DFT results

TiTaAl4 (space group Amm2) was studied in SevenNet-l3i5 (machine-learned potential), where its average volume per atom equals 16 Å³/atom.
Within DFT (PBEsol), a vanadium-for-Mo substitution in Sr2ZnMoO6 (space group I4/m) (1 out of 4) is found to have a theoretical largest gap near EF of 1.900 eV and a theoretical E_gap (HOMO-LUMO) of 0.000 eV. In experiments on undoped Sr2ZnMoO6 (I4/m), the band gap is 2.7 eV (powder, diffuse reflectance).
A sheet of InTe (space group R3m) (3 layers) was studied in PBE+D3(BJ) (remark: doubtful), where its ionization energy equals 4.9 eV.
Within AM05, the (110) surface of FeNi2 (space group I4/mmm) (5.3 Å film) (remark: doubtful) is found to have a spin polarization near EF of -69.96 %.
Within DFT (LDA), a P-for-O substitution (next to 2 Ti) in Ba2NbTiO6 (space group P4/mmm) (1 out of 24) (remark: doubtful: it includes the strain energy of another functional's geometry) is found to have an energy of substitution of 7.0 eV.
A Fe-for-W substitution in TaWS4 (space group P-6m2) (1 out of 4) was studied in PBE+D3(BJ), where its cell parameter a equals 3.228 Å, its c lattice constant equals 11.90 Å, its mean dopant–neighbour distance over the 6 closest atoms equals 2.338 Å and its ΔV_atom/V_atom equals -1.060 %.
Within WC, Zn on a lattice site in Ag (space group Fm-3m) (1 out of 27) is found to have a mean density of states in a window of roughly ±0.4 eV centred on EF of 0.251 states/eV per atom.
monoclinic Ga2O3(100) (11.9 Å slab) was studied in DFT (PBEsol), where its CBM depth below vacuum equals 4.9 eV. Measurements on it find an electron affinity of 4 eV (single crystal, (100) face, photoemission spectroscopy).
Within PET-MAD-S 1.6 (machine-learned potential), HfTiSi2 (space group Pmn21) is found to have a formation energy from the elements of -0.8 eV/atom.
Rb2Au2IBr5 (space group P1) was studied in DFT (PBE) (remark: doubtful: it includes the strain energy of another functional's geometry), where its energy of mixing ΔE_mix (reference states: RbAuI3 and RbAuBr3, both in space group C2/m) equals 0.277 meV atom⁻¹.
Within DFT (r2SCAN), the (11-20) surface of α-GeTe (space group R3m) (12.7 Å film) (remark: doubtful: it includes the strain energy of another functional's geometry) is found to have a surface energy σ of 0.3 J m⁻².
TiW2(001) (space group Fmmm) (13.3 Å slab) was studied in DFT (LDA), where its WF equals 5.3 eV.
Within revPBE, a neutral F-site vacancy in rutile MnF2 (24-atom supercell, Mn-rich conditions) (remark: doubtful: it includes the strain energy of another functional's geometry) is found to have a defect formation energy of 1.7 eV.
TiPtNiAl3(010) (space group Amm2) (3.9 Å slab) was studied in DFT (PBE), where its mean density of states in a window of roughly ±0.2 eV centred on EF equals 0.750 states/eV per atom.
Within revPBE+D3(BJ), an Al-for-Si substitution (site 2 of 2) in GeSi3O8 (space group Cmmm) (1 out of 6) (remark: doubtful: it includes the strain energy of another functional's geometry) is found to have an energy of substitution of 0.8 eV.
Within DFT (LDA), Ca2Au2Pb(100) (space group P4/mbm) (7.8 Å slab) (remark: doubtful) is found to have a mean density of states in a window of roughly ±0.2 eV centred on EF of 0.574 states/eV per atom.
Within DFT (PBE), AgCuAl (space group P3m1) is found to have a theoretical Eg of 0.0 eV.
Within DFT (PBEsol), a neutral Ni-on-Al antisite in CoNi3Al4 (space group Im-3m) (32-atom cell) is found to have an average outward relaxation of the first-neighbor shell around the defect of 0.007 Å and a greatest distance moved by any host atom of 0.049 Å.
Within vdW-DF-cx, Zr2CuSe4 (space group I41/amd) is found to have a mean density of states in a window of roughly ±0.4 eV centred on EF of 0.382 states/eV per atom.
Within DFT (PBE), In3Ga2 (space group I4/mmm) (remark: doubtful) is found to have a mean density of states in a window of roughly ±0.4 eV centred on EF of 0.378 states/eV per atom.
Within HSE06@PBE, MgZnGeSiO6 (space group R3) is found to have a theoretical Eg of 5.2 eV.
A Zn-for-In substitution (next to 3 As and 1 Sb) in CuPt-ordered In2AsSb (1 out of 14) was studied in DFT (PBEsol), where its cell parameter a equals 4.409 Å, its c lattice constant equals 21.93 Å, its mean dopant–neighbour distance over the 4 closest atoms equals 2.546 Å and its ΔV_atom/V_atom equals -2.057 %.
Within PBE+D3(BJ), a sheet of NbSe2 (space group P63/mmc) (5-layer) is found to have an energy of cleavage of 0.7 J m⁻².
The (010) surface of Ga4AlAs4Sb (space group Cm) (6.1 Å film) was studied in DFT (r2SCAN) (remark: doubtful: it includes the strain energy of another functional's geometry), where its surface energy σ equals 0.7 J m⁻².